Calculated properties

orthorhombic BaCl2 [Pnma] was studied in PET-OMAD-S+D3(BJ) (machine-learned potential), where its polycrystalline shear modulus in the Voigt-Reuss-Hill approximation equals 14.57 GPa, its Young's modulus E in the Hill approximation equals 38.69 GPa, its Hill-averaged Poisson ratio equals 0.327, its polycrystalline longitudinal elastic wave velocity vl equals 3.662 km/s, its transverse sound velocity vt of the polycrystalline aggregate equals 1.856 km/s and its θD from the mean sound velocity equals 205.8 K.

monoclinic ZrSiN2O [Cm] was studied in MACE-MPA-0 (machine-learned potential), where its polycrystalline shear modulus in the Voigt-Reuss-Hill approximation equals 50.85 GPa, its Young's modulus E in the Hill approximation equals 127.7 GPa, its Hill-averaged Poisson ratio equals 0.255, its polycrystalline longitudinal elastic wave velocity vl equals 6.494 km/s, its transverse sound velocity vt of the polycrystalline aggregate equals 3.724 km/s and its θD from the mean sound velocity equals 501.7 K.

cubic PtCoSi [F-43m] was studied in PET-OMat-S (machine-learned potential), where its polycrystalline shear modulus in the Voigt-Reuss-Hill approximation equals 65.21 GPa, its Young's modulus E in the Hill approximation equals 175.8 GPa, its C11 equals 341.5 GPa, its C12 equals 119.0 GPa, its C44 equals 44.92 GPa and its Hill-averaged Poisson ratio equals 0.348.

GaPO4 [I-4] was studied in BLYP, where its polycrystalline shear modulus in the Voigt-Reuss-Hill approximation equals 20.79 GPa, its Young's modulus E in the Hill approximation equals 49.78 GPa, its C11 equals 61.32 GPa, its C12 equals -7.70 GPa and its C13 equals 22.78 GPa.

Within WC, trigonal Cu2InAlO4 [P-3m1] (in the Cu2InGaO4 lattice) is found to have a polycrystalline shear modulus in the Voigt-Reuss-Hill approximation of 41.44 GPa, a Young's modulus E in the Hill approximation of 111.8 GPa, a C11 of 166.1 GPa, a C12 of 68.11 GPa and a C13 of 86.89 GPa.

Within PET-OMat-S (machine-learned potential), tetragonal Pt2Cu3Al5 [P4/mmm] is found to have a polycrystalline shear modulus in the Voigt-Reuss-Hill approximation of 28.15 GPa, a Young's modulus E in the Hill approximation of 79.01 GPa, a C11 of 137.6 GPa, a C12 of 131.8 GPa, a C13 of 125.8 GPa and a C33 of 211.5 GPa.

Within PBE, trigonal Cd2HgZnTe4 [P3m1] is found to have a polycrystalline shear modulus in the Voigt-Reuss-Hill approximation of 14.09 GPa, a Young's modulus E in the Hill approximation of 37.42 GPa, a C11 of 55.02 GPa, a C12 of 28.43 GPa and a C13 of 22.65 GPa.

cubic BaSnO3 [Pm-3m] was studied in PET-MAD-S 1.6 (machine-learned potential), where its polycrystalline shear modulus in the Voigt-Reuss-Hill approximation equals 103.8 GPa, its Young's modulus E in the Hill approximation equals 254.1 GPa, its C11 equals 295.6 GPa, its C12 equals 82.30 GPa and its C44 equals 101.9 GPa. Experiment gives it a shear modulus of 99.9 GPa (polycrystal, 95% dense, ultrasonic pulse-echo) and a Young's modulus of 244 GPa (cubic, ceramic, 298 K, about 95% dense).

tetragonal Sr2TiIrS6 [I4/m] was studied in MACE-MPA-0 (machine-learned potential), where its polycrystalline shear modulus in the Voigt-Reuss-Hill approximation equals 29.66 GPa, its Young's modulus E in the Hill approximation equals 79.14 GPa, its C11 equals 122.8 GPa, its C12 equals 63.43 GPa, its C13 equals 58.12 GPa and its C33 equals 112.5 GPa.

Sn5C2Ge3 [I-4m2] was studied in PET-OMAD-S (machine-learned potential), where its polycrystalline shear modulus in the Voigt-Reuss-Hill approximation equals 29.87 GPa, its Young's modulus E in the Hill approximation equals 78.63 GPa, its C11 equals 117.8 GPa, its C12 equals 41.45 GPa, its C13 equals 56.55 GPa and its C33 equals 97.36 GPa.

Within PBEsol, wurtzite CdSe [P63mc] is found to have a polycrystalline shear modulus in the Voigt-Reuss-Hill approximation of 14.81 GPa, a Young's modulus E in the Hill approximation of 40.58 GPa, a C11 of 72.93 GPa, a C12 of 44.50 GPa and a C13 of 37.99 GPa. In experiments on it, the shear modulus is 15.3 GPa, the Young's modulus is 50 GPa, the C11 is 74.9 GPa (single crystal, 300 K), the C12 is 45.16 GPa (hexagonal, single crystal, 298 K) and the C13 is 39.3 GPa (hexagonal, single crystal, constant electric field).

Within PET-MAD-S 1.6 (machine-learned potential), hexagonal InAlO3 [P63/mmc] (in the InGaO3 lattice) is found to have a polycrystalline shear modulus in the Voigt-Reuss-Hill approximation of 91.58 GPa, a Young's modulus E in the Hill approximation of 230.9 GPa, a C11 of 264.7 GPa, a C12 of 107.1 GPa, a C13 of 108.8 GPa and a C33 of 270.0 GPa.

tetragonal In2NP [P-4m2] was studied in PBE, where its polycrystalline shear modulus in the Voigt-Reuss-Hill approximation equals 35.44 GPa, its Young's modulus E in the Hill approximation equals 92.98 GPa, its C11 equals 140.2 GPa, its C12 equals 47.60 GPa, its C13 equals 67.45 GPa and its C33 equals 99.54 GPa.

Within SevenNet-0 (machine-learned potential), monoclinic Nb3WO8 [C2/m] (remark: doubtful: it relaxed to a cell whose proportions differ from the given one's by over 8%) is found to have a polycrystalline shear modulus in the Voigt-Reuss-Hill approximation of 53.56 GPa and a Young's modulus E in the Hill approximation of 146.8 GPa.

trigonal Al3As2Sb [P3m1] was studied in PBEsol, where its polycrystalline shear modulus in the Voigt-Reuss-Hill approximation equals 34.79 GPa, its Young's modulus E in the Hill approximation equals 88.39 GPa, its C11 equals 116.3 GPa, its C12 equals 40.11 GPa and its C13 equals 34.51 GPa.

Within LDA, NaCl-type SnS is found to have a polycrystalline shear modulus in the Voigt-Reuss-Hill approximation of 35.57 GPa, a Young's modulus E in the Hill approximation of 90.19 GPa, a C11 of 165.3 GPa, a C12 of 14.37 GPa, a C44 of 20.34 GPa and a Hill-averaged Poisson ratio of 0.268. Experimentally, SnS (Pnma) has a shear modulus of 14.5 GPa (ultrasonic pulse echo), a Young's modulus of 39.6 GPa (ultrasonic pulse echo) and a Poisson's ratio of 0.251 (polycrystal, 97% dense, ultrasonic longitudinal and transverse speeds).